First-principles data

manganese aluminium boride MAB phase / LDA / calculated band-gap energy: 0.0 eV; vs experiment: band gap 0 eV (metallic, no gap)
tetragonal AlKTe$_2$ [I4/mcm], biaxial ε$_∥$ = +1%, (001) plane / PBE0 / calculated band-gap energy: 3.0 eV
TiV2RuO6 [R3], -0.5% biaxial strain in the (0001) plane / MACE-MPA-0 (machine-learned potential) / E(ε) − E(0): 0.392 meV atom⁻¹ / direction-averaged in-plane stress σ$_{ip}$ (positive for tension): -1.180 GPa
BeSO4 [I-4] / PBEsol / atomic volume: 12 Å^3/atom; vs experiment: volume 11.59 Å³/atom (diffraction)
HfNb3Si8 [C222] / PET-MAD-S 1.6 (machine-learned potential) / frequency of the lowest Γ-point optical mode (negative values denote imaginary frequencies): 114.2 1/cm
rhombohedral Al$_4$AsSb$_3$ [R3m] / SevenNet-0 (machine-learned potential) / ΔH$_f$: -0.2 eV atom⁻¹
monoclinic Hf$_4$S$_5$Se$_3$ [Cm] / PBE0@PBE / calculated minimum direct band gap: 2.262 eV
aluminate sodalite Al$_6$Cd$_4$O$_{12}$S, -1% uniaxial strain parallel to [111] / PBE / average electron effective mass: 0.38 m_0
Ga2PAs [P3m1] / PBEsol+D3 (remark: without LO-TO splitting) / top zone-centre optical mode: 365 1/cm
orthorhombic Ge$_3$O$_8$Sn$_5$ [Imm2], +2.25% equibiaxial strain in (001), other strain components zero / rVV10 (remark: doubtful) / hole effective mass m$_h$* harmonically averaged over directions: 1.484 m_0
trigonal CdMgSTe [P3m1], biaxial ε$_∥$ = +3%, (0001) plane / PBE / E(ε) − E(0): 10.58 meV atom⁻¹ / direction-averaged in-plane stress σ$_{ip}$ (positive for tension): 1.921 GPa
tetragonal Ge$_3$MgO$_4$ [I4mm] / rev-vdW-DF2 / ΔH$_f$: -1.5 eV atom⁻¹